Simulation summary

simple cubic silicon; r²SCAN+D3(BJ); mean atomic volume 15.9 Å³/atom; vs experiment: Si (Fd-3m): volume 20.02 Å³/atom (diffraction)
orthorhombic RuCuAl2 (space group Cmme), under uniaxial strain of +2.4% in the [100] direction; MACE-MPA-0 (machine-learned potential); E_strain 6.710 meV/atom; tension-positive uniaxial stress 6.369 GPa
orthorhombic HfTi7Si8 (space group Fmmm); r2SCAN; mean atomic volume 14.8 Å³/atom
hexagonal WCrSe4 (space group P-6m2), sheared by +3% between the [1-100] and [0001] axes; PBE; calculated energy band gap 0.33 eV